First-principles data

Task: estimate the HSE06@PBE result for a 2D sheet of BiSbTe3 [R3m] (layer count 2).
Answer: theoretical direct gap Eg,dir 0.723 eV

Q: What does HSE06@PBE give for the (10-10) surface plane of wurtzite AlSb (15.1 Å thick)?
A: The theoretical direct gap Eg,dir is 1.633 eV.
When bulk AlSb (cubic) is measured, the smallest direct gap is 2.3 eV (4.2 K, at the Γ point).

Q: What does PBE+D3(BJ) give for the (110) surface of 3C-SiC [F-43m] (6.2 Å film, hydrogen-capped)?
A: The theoretical direct gap Eg,dir is 2.445 eV.
As measured, bulk SiC (cubic, F-43m) has a smallest direct gap of 6.0 eV (300 K).

Task: estimate the PBE+D3(BJ) result for the (11-20) surface of CaAgAs [P63/mmc] (11.1 Å film) (remark: doubtful: the gap is so narrow that the bands may be crossed or inverted).
Answer: theoretical direct gap Eg,dir 0.043 eV

Q: What does PBE+D3(BJ) give for Mo3S4Se2 [Cm]?
A: The theoretical direct gap Eg,dir is 1.273 eV.

Task: estimate the DFT (PBEsol) result for the (11-20) surface plane of ordered Hg0.5Zn0.5Te [R3m] (6.7 Å thick).
Answer: theoretical direct gap Eg,dir 1.074 eV

Q: What does hybrid DFT (HSE06) give for a sheet of Sn4S5Se3 [Pm] (2 layers)?
A: The theoretical direct gap Eg,dir is 1.696 eV.
As measured, bulk SnS1.25Se0.75 (alloy, P-3m1) has an optical gap of 1.71 eV (300 K, piezoreflectance).

Task: estimate the DFT (PBEsol) result for the (11-20) surface plane of WSiC2 [R3m] (6.2 Å thick) (remark: doubtful: the gap is so narrow that the bands may be crossed or inverted).
Answer: theoretical direct gap Eg,dir 0.315 eV

Task: estimate the PBE+D3(BJ) result for the (101) surface plane of Bi2O2Se [I4/mmm] (11.1 Å thick).
Answer: theoretical direct gap Eg,dir 1.489 eV

Q: What does HSEsol give for the (11-20) surface plane of InAl2P3 [P3m1] (5.9 Å thick)?
A: The theoretical direct gap Eg,dir is 1.263 eV.

Task: estimate the AM05 result for the (010) surface plane of BaAg2SnSe4 [I222] (11.1 Å thick).
Answer: theoretical direct gap Eg,dir 1.026 eV

Task: estimate the hybrid DFT (HSE06) result for the (11-20) surface plane of Si3Ge2Sn [P3m1] (slab thickness 4.0 Å, H-passivated).
Answer: theoretical direct gap Eg,dir 2.758 eV